DFT results

Calculations on LuIn3 in Pm-3m (-2.4% biaxial strain in the (001) plane) with LDA (remark: doubtful) yield an average Fermi velocity of 7.028 10⁵ m/s.
Calculations on InNbO4 in P-4m2 with MACE-MPA-0 (machine-learned potential) yield an atomic volume of 12 Å3/atom. When InNbO4 (P2/c) is measured, the volume is 11.96 Å³/atom (diffraction).
Calculations on SrAuMnAs2 in I-4m2 (+1.8% shear strain between [001] and [100]) with MACE-MPA-0 (machine-learned potential) yield a strain energy per atom of 0.250 meV atom⁻¹ and a τ of 0.199 GPa.
Calculations on La2AgGe3Si3 in Amm2 with SevenNet-0 (machine-learned potential) yield an atomic volume of 22 Å3/atom.
With r²SCAN+D3(BJ), we obtain for InGaS2 in P-6m2 a computed lowest direct bandgap of 1.470 eV.
With mBJ, we obtain for MgLaScO4 in I4mm an orientationally averaged effective hole mass (harmonic average) of 2.916 m_0.
With PBE+U, we obtain for Sr5Ti4CrO15 in Cmmm an atomic volume of 12 Å3/atom.
Calculations on scheelite-type CaSeO4 with PBE yield a static dielectric constant of 11.